Computed values

Within DFT (r2SCAN), Ba4GaTaO8 in C2/m is found to have a hole conductivity effective mass (directional harmonic mean) of 3.528 m_0.

Si3GeSn2 in Cm was studied in DFT (r2SCAN), where its formation enthalpy equals 0.12 eV/atom.

Within WC, TbTe2 in P4/nmm is found to have a DOS near EF (about ±0.2 eV) of 2.366 states/eV per atom, a degree of spin polarisation around EF of -92.88 % and a largest on-site spin moment of 5.720 Bohr magnetons.

Within PBE+U, Mn9Co2ZnO16 in C2 is found to have a mean atomic volume of 11.4 Å3/atom.

Within DFT (PBEsol), ZrSi5N8 in F-43m is found to have a static dielectric constant κ of 15.6.

Y3NbO7 in Cmmm (at 5 GPa) was studied in PW91, where its mean atomic volume equals 13.3 Å3/atom.

Within DFT (PBE), Sr2HfSnO6 in P4/mbm is found to have an electron effective mass m* of 0.36 m_0.

Within LAK, Rb2GeSe3 in C2/m (+1.5% biaxial strain in the (001) plane) is found to have a calculated Eg (direct) of 2.095 eV.

GaAlPAs in Pmm2 (ε = -2.4% along [010], all other strain components zero) was studied in rSCAN, where its electron effective mass m* equals 0.34 m_0.

Within DFT (PBEsol), Ti2HfO5 in Cm (under biaxial strain of -2.4% in the (001) plane) is found to have a DOS near EF (about ±0.4 eV) of 0.307 states/eV per atom, a strain-induced change in total energy of 15.93 meV/atom and an average of the two in-plane principal stresses (tension taken as positive) of -9.465 GPa.

Si2GeSn in R3m was studied in PET-MAD-S 1.6 (machine-learned potential), where its mean atomic volume equals 24.4 Å3/atom.

Within PET-OMat-S (machine-learned potential), SrPbSn2Se6 in P4/mmm is found to have a frequency of the lowest Γ-point optical mode (negative values denote imaginary frequencies) of -83.71 cm⁻¹.

Cu2AlSb in Pmn21 was studied in DFT (PBE), where its crystal density equals 6.759 g cm⁻³, its average nearest-neighbor distance equals 2.559 Å, its unit cell dimension a equals 4.106 Å, its unit cell dimension b equals 6.537 Å, its c-axis lattice parameter equals 5.050 Å and its average distance from the Cu site to its first coordination shell equals 2.755 Å.

Hf2MoCN2 in P-3m1 was studied in DFT (r2SCAN), where its crystal density equals 12.05 g cm⁻³, its average nearest-neighbor distance equals 2.234 Å, its unit cell dimension a equals 3.196 Å, its c-axis lattice parameter equals 7.681 Å and its average distance from the Mo site to its 6 nearest neighbors equals 2.234 Å.

Within PET-OMAD-S+D3(BJ) (machine-learned potential), sulphur in P3121 (remark: doubtful: it relaxed to a cell whose proportions differ from the given one's by over 8%; without LO-TO splitting) is found to have a highest-frequency Γ mode without LO–TO splitting of 427 cm⁻¹. In experiments on S (Fddd), the highest zone-centre phonon is 477 cm⁻¹ (the highest of the modes with A_g symmetry, below 20 K, by vibrational spectroscopy).

Within PET-OMAD-S (machine-learned potential), epsilon-Fe2N-type tungsten semicarbide is found to have a mean atomic volume of 12.4 Å3/atom.

cobalt(II) carbonate in R-3c (ε = +3% along [0001], all other strain components zero) was studied in hybrid DFT (HSE06), where its calculated Eg equals 4.65 eV.

NbPtSi in F-43m was studied in DFT (PBEsol), where its frequency of the lowest Γ-point optical mode (negative values denote imaginary frequencies) equals 214.2 cm⁻¹.

InAlO3 in P63/mmc (under 1.5 GPa) was studied in GW (G0W0 from PBEsol), where its calculated Eg equals 4.17 eV.

Within PBE+U, Ba3CuVO6 in C2/c is found to have a net spin moment of 0.18 μ_B/atom.

Within DFT (PBE), MnFe2Co2Ni7 in Pmmm (under biaxial strain of -2% in the (001) plane) is found to have a DOS near EF (about ±0.4 eV) of 0.887 states/eV per atom, a degree of spin polarisation around EF of -36.42 %, a largest on-site spin moment of 3.153 Bohr magnetons, a strain-induced change in total energy of 6.852 meV/atom and an average of the two in-plane principal stresses (tension taken as positive) of -5.146 GPa.

CsRbZrI6 in F-43m was studied in DFT (PBEsol), where its formation enthalpy equals -1.44 eV/atom.

wurtzite-derived magnesium germanium nitride (under biaxial strain of -1.5% in the (001) plane) was studied in DFT (PBEsol), where its largest N–ligand distance in the first coordination shell equals 2.094 Å and its strain along the (001) plane normal equals 0.958 %.

InGa5Al2As8 in Cm was studied in DFT (PBE), where its average distance from the As site to its 4 nearest neighbors equals 2.513 Å.

Within DFT (PBE), Au in Fm-3m is found to have a crystal density of 18.01 g cm⁻³ and a unit cell dimension a of 4.172 Å. Experimentally, it has a density of 19.3 g/cm³ (fc cubic, 293 K) and a = 4.078 Å (fcc, 298 K).

hafnium zirconate in P-4m2 (+1.6% [110] uniaxial strain) was studied in DFT (PBE) (remark: without LO-TO splitting), where its highest-frequency Γ mode without LO–TO splitting equals 628 cm⁻¹.

Ho2Co2In in Pbam was studied in DFT (PBE), where its formation enthalpy equals -0.30 eV/atom.

Within PBE+D3(BJ), chalcopyrite silver aluminum diselenide (under biaxial strain of +3% in the (110) plane) (remark: without LO-TO splitting) is found to have a highest-frequency Γ mode without LO–TO splitting of 350 cm⁻¹.

Within PET-MAD-S 1.6 (machine-learned potential), HfWO5 in Pmn21 is found to have a frequency of the lowest Γ-point optical mode (negative values denote imaginary frequencies) of -52.30 cm⁻¹.

Within DFT (PBEsol), zinc tin trioxide in R32 (under biaxial strain of -2% in the (0001) plane) is found to have a unit cell dimension a of 5.172 Å, a c-axis lattice parameter of 14.49 Å, a crystal density of 6.890 g cm⁻³, an average nearest-neighbor distance of 2.015 Å, a minimum first-shell coordination distance d_min of Sn of 2.029 Å and a largest Sn–ligand distance in the first coordination shell of 2.131 Å.

L10 NiPt in P4/mmm was studied in DFT (r2SCAN), where its DOS near EF (about ±0.2 eV) equals 1.046 states/eV per atom, its degree of spin polarisation around EF equals -64.78 % and its largest on-site spin moment equals 1.013 Bohr magnetons. When Ni0.5Pt0.5 (alloy, Fm-3m) is measured, the ordered moment is 0.28 μB (for Ni, magnetic diffuse neutron scattering).

GeSn4C5 in R3m was studied in DFT-LDA, where its DOS near EF (about ±0.2 eV) equals 0.157 states/eV per atom.